| compound | space group | system | theory | remark | result | experiment |
|---|---|---|---|---|---|---|
| ZrTi₃Mo₄Si₈ | C2, monoclinic | ε_[100] = -2.25%, uniaxial | GGA-PBEsol | - | D(E) averaged from about 0.4 eV below to about 0.4 eV above EF 0.611 states/eV per atom; strain-induced change in total energy 2.233 meV atom⁻¹; longitudinal stress in uniaxial tension (+) or compression (−) -1.565 GPa | - |
| LiMnO₂ | Pmmn, orthorhombic | - | r²SCAN | - | calculated E_gap 1.49 eV | - |
| CaSrTi₂O₆ | Pmm2, orthorhombic | ε_[100] = +1.5%, uniaxial | rigid-ion Morse (force field) | doubtful | strain-induced change in total energy 1.497 meV atom⁻¹; longitudinal stress in uniaxial tension (+) or compression (−) 2.669 GPa | - |
| MnCo3 | R-3m | -1.5% biaxial strain in the (0001) plane | r²SCAN | - | total magnetic moment per atom 2.24 μB/atom | unstrained Co0.75Mn0.25 (alloy, Fm-3m): saturation moment per atom = 0.5 μB (magnetisation) |
| Sb₂SeTe₂ | - | two-dimensional structure, uniaxial strain of +1% parallel to the shortest primitive vector | MACE-MPA-0 (machine-learned potential) | - | strain-induced change in total energy 0.394 meV atom⁻¹; uniaxial stress as force per unit width (positive for tension) 0.399 N/m | - |
| Ca₂SnZrO₆ | Fm3̄m, cubic | 10 GPa | PBE0@PBE | - | calculated E_gap 6.62 eV | - |
| SrBaTi2O6 | P4/mmm | - | PET-OMat-S (machine-learned potential) | - | mean atomic volume 12.7 Å3/atom | - |
| ScGaO₃ | R3c, rhombohedral | - | GGA-PBE | doubtful | hole effective mass mh* harmonically averaged over directions 2.012 mₑ | - |
| ordered Ge₀.₂Si₀.₈ | R3m, rhombohedral | - | mBJ | - | hole effective mass mh* harmonically averaged over directions 0.237 mₑ | - |
| MnFe₃ | P4/mmm, tetragonal | - | GGA-PBEsol | - | mean atomic volume 10.8 Å3/atom | - |
| MgZn3O4 | P3m1 | -1.6% biaxial strain in the (0001) plane | r²SCAN | - | hole effective mass mh* harmonically averaged over directions 0.789 mₑ; strain-induced change in total energy 4.178 meV atom⁻¹; ⟨σ∥⟩ (tension positive) -3.675 GPa | - |
| PdAuAgIn | F4̄3m, cubic | +0.75% (111) biaxial strain | MACE-MPA-0 (machine-learned potential) | - | strain-induced change in total energy 1.125 meV atom⁻¹; ⟨σ∥⟩ (tension positive) 1.320 GPa | - |
| LuAuGe | P6₃mc, hexagonal | - | MACE-MPA-0 (machine-learned potential) | - | mean atomic volume 20.2 Å3/atom | volume = 19.68 Å³/atom (diffraction) |
| CdSnO3 | R32 | +1.5% biaxial strain in the (0001) plane | GGA-PBEsol | - | mean atomic volume 13.1 Å3/atom | - |
| AgBiCl₄ | - | two-dimensional structure, uniaxial strain of +1% parallel to the shortest primitive vector | GGA-PBEsol | - | electron effective mass 0.54 mₑ | - |
| WNb₄C₅ | R3̄m, rhombohedral | - | GGA-PBE | - | calculated density 9.211 g/cc; mean nearest-neighbor separation 2.222 Å; a-axis lattice constant 3.157 Å; cell length c 38.57 Å; mean distance between the niobium site and the 6 closest atoms 2.239 Å | - |
| ordered Ge₁.₅Si₁.₅N₄ | C2, monoclinic | -3% (001) biaxial strain | GGA-PBEsol | doubtful | hole effective mass mh* harmonically averaged over directions 1.237 mₑ | - |
| AlBNSb | Pmm2 | at 3 GPa | DFT-LDA | - | D(E) averaged from about 0.2 eV below to about 0.2 eV above EF 0.234 states/eV per atom | - |
| Ba₂InNbO₆ | P4/mmm, tetragonal | - | GGA-PBEsol | doubtful: the gap is so narrow that the bands may be crossed or inverted | calculated minimum direct band gap 1.468 eV | - |
| SrBaHf₂O₆ | P4/mmm, tetragonal | ε_[110] = -1%, uniaxial | DFT-LDA | - | calculated minimum direct band gap 3.684 eV | - |
| HfRhGe | P-62m | -2% uniaxial strain along [0001] | r²SCAN | - | a-axis lattice constant 6.623 Å; cell length c 3.835 Å; calculated density 12.11 g/cc; mean nearest-neighbor separation 2.606 Å; minimum first-shell coordination distance d_min of Hf 2.755 Å; maximum distance from Hf to its first-shell neighbors 3.427 Å | unstrained HfRhGe (P-62m): a = 6.591, c = 3.882 Å (X-ray powder diffraction) |
| InGaAlP₃ | P6₃mc, hexagonal | - | PET-OMat-S (machine-learned potential) | without LO-TO splitting | maximum zone-center phonon frequency (no LO-TO splitting) 436 cm⁻¹ | - |
| AgCd₂CCl | Imma, orthorhombic | Ima2 site ordering | optB88-vdW | doubtful: it includes the strain energy of another functional's geometry | ΔEf 0.21 eV atom⁻¹ | - |
| MgCu2-type LuAl₂ | - | - | rSCAN | - | D(E) averaged from about 0.2 eV below to about 0.2 eV above EF 0.555 states/eV per atom | - |